Simulation summary

SnSi5C6 in Cm was studied in GLLB-SC, where its calculated smallest direct gap equals 2.194 eV.
Within hybrid DFT (HSE06), hexagonal TaGaC2 in P63mc, #186 is found to have a calculated smallest direct gap of 1.945 eV.
Within PBEsol0, Cd2HgS3 in P3m1 (+2% biaxial strain in the (0001) plane) is found to have a calculated smallest direct gap of 1.825 eV.
2H-silicon carbide in P63mc, #186 was studied in HSE06@PBE, where its calculated smallest direct gap equals 5.076 eV. Experimentally, SiC (cubic, F-43m) has a smallest direct gap of 6.0 eV (300 K).
A two-dimensional crystal of BiSbI6 was studied in HSE06@PBE, where its calculated smallest direct gap equals 3.114 eV.
tetragonal ordered MgS0.5Se0.5 in P-4m2, #115 (+0.5% [110] uniaxial strain) was studied in PW91, where its calculated smallest direct gap equals 2.837 eV.
Within GLLB-SC, tetragonal Zr2HfSiO8 in I-4, #82 is found to have a calculated smallest direct gap of 7.266 eV.
Within PBE0, trigonal Al2InAs3 in P3m1, #156 is found to have a calculated smallest direct gap of 2.313 eV.
Within r²SCAN+D3(BJ), monoclinic ordered Sn0.5Ge0.5S0.5Se1.5 in Pm, #6 (+2.4% biaxial strain parallel to (001), zero out-of-plane strain) (remark: doubtful: the gap is so narrow that the bands may be crossed or inverted) is found to have a calculated smallest direct gap of 0.487 eV.
tetragonal PbCa3F8 in P4/mmm, #123 (under +5.4% shear between [110] and [001]) was studied in DFT-PBE, where its calculated smallest direct gap equals 4.730 eV.
hexagonal lanthana (biaxially strained by -1.6% in the (0001) plane) was studied in hybrid DFT (HSE06), where its calculated smallest direct gap equals 5.403 eV. When La2O3 (C-form, Ia-3) is measured, the optical gap is 5.6 eV (film, onset of strong absorption, UV absorption edge).
monoclinic ordered Mg0.375Zn0.625O in Cm, #8 was studied in DFT-PBEsol, where its calculated smallest direct gap equals 1.450 eV.
orthorhombic ordered Zr0.5Ti0.5O2 in Pmn21, #31 (+2% biaxial strain parallel to (001), zero out-of-plane strain) was studied in DFT-PBEsol, where its calculated smallest direct gap equals 3.253 eV. When unstrained Zr0.5Ti0.5O2 (alloy, Pbcn) is measured, the band gap is 3.65 eV (diffuse reflectance at room temperature).
Within DFT-PBE, monoclinic ordered Hf0.25Ti0.75O2 in C2/m, #12 (biaxially strained by +2% in the (100) plane) is found to have a calculated smallest direct gap of 2.019 eV.
Within hybrid DFT (HSE06), cubic boron arsenide in F-43m, #216 is found to have a calculated smallest direct gap of 4.173 eV. Experimentally, it has a smallest direct gap of 4.12 eV (298 K, ellipsometry).
trigonal ordered Cd0.5Mg0.5S0.5Se0.5 in P3m1, #156 (pressurized to 4 GPa) was studied in HSE06@PBE, where its calculated smallest direct gap equals 2.429 eV.
Within DFT-PBE, trigonal ordered Mg0.5Zn0.5O in P3m1, #156 is found to have a calculated smallest direct gap of 1.565 eV. As measured, Mg0.5Zn0.5O (alloy, P63mc) has a band gap of 4.5 eV (film).
Within PBEsol+D3, tetragonal ordered Sn0.5Ge0.25Si0.25O2 in I-4, #82 (biaxially strained by -0.75% in the (100) plane) is found to have a calculated smallest direct gap of 1.474 eV.
tetragonal ordered AlP0.5As0.5 in P-4m2, #115 (constrained to the Ga2PAs lattice) was studied in PBEsol+D3(BJ)+SOC, where its calculated smallest direct gap equals 1.192 eV.
Within MS2, hexagonal titania (TiO2) in P6222, #180 (constrained to the GeO2 lattice) is found to have a calculated smallest direct gap of 4.530 eV. As measured, unstrained TiO2 (anatase, I41/amd) has a smallest direct gap of 3.5 eV.
Within PBE0, orthorhombic CSiO4 in Cmmm, #65 is found to have a calculated smallest direct gap of 4.404 eV.
Zr3PtS8 in R-3m (-3% biaxial strain in the (11-20) plane) was studied in HSE06@PBE, where its calculated smallest direct gap equals 1.362 eV.
cubic germanium(IV) nitride (Ge3N4) in I-43d, #220 was studied in DFT (r2SCAN), where its calculated smallest direct gap equals 2.128 eV.
α-quartz germania (biaxially strained by +3% in the (0001) plane) was studied in HSE06@PBE, where its calculated smallest direct gap equals 5.315 eV. Measurements on unstrained GeO2 (hexagonal, quartz type, P3121) find a band gap of 6.6 eV.
Within GFN1-xTB (tight binding), orthorhombic GeSi5 in Pmma, #51 is found to have a calculated smallest direct gap of 0.548 eV.
Within hybrid DFT (HSE06), orthorhombic In3PAs2 in Pmm2, #25 is found to have a calculated smallest direct gap of 0.663 eV. In the lab, In3PAs2 (alloy, F-43m) shows a band gap of 0.7 eV (0 K, transmission edge and photoluminescence).
fluorite-type barium bromide in Fm-3m, #225 was studied in DFT-PBEsol, where its calculated smallest direct gap equals 4.679 eV.
Within HSE06@PBE, trigonal BiCs3SbI9 in P3m1, #156 (constrained to the Cs3BiSbBr9 lattice) is found to have a calculated smallest direct gap of 1.945 eV.
Within HSEsol, orthorhombic WTiO5 in Pmn21, #31 (biaxially strained by -0.5% in the (001) plane) is found to have a calculated smallest direct gap of 3.030 eV.
wurtzite gallium(III) arsenide in P63mc, #186 (+1.5% [0001] uniaxial strain) was studied in HSE06@PBE, where its calculated smallest direct gap equals 0.949 eV. As measured, unstrained GaAs (zincblende, F-43m) has a band gap of 1.43 eV.
monoclinic AlYLa2O6 in Pm, #6 was studied in MS2, where its calculated smallest direct gap equals 3.614 eV.
SnGeSb8Te14 in P2/m was studied in hybrid DFT (HSE06) (remark: doubtful: the step to a band edge, which was taken from another method's bands, may not hold here), where its calculated smallest direct gap equals 0.208 eV.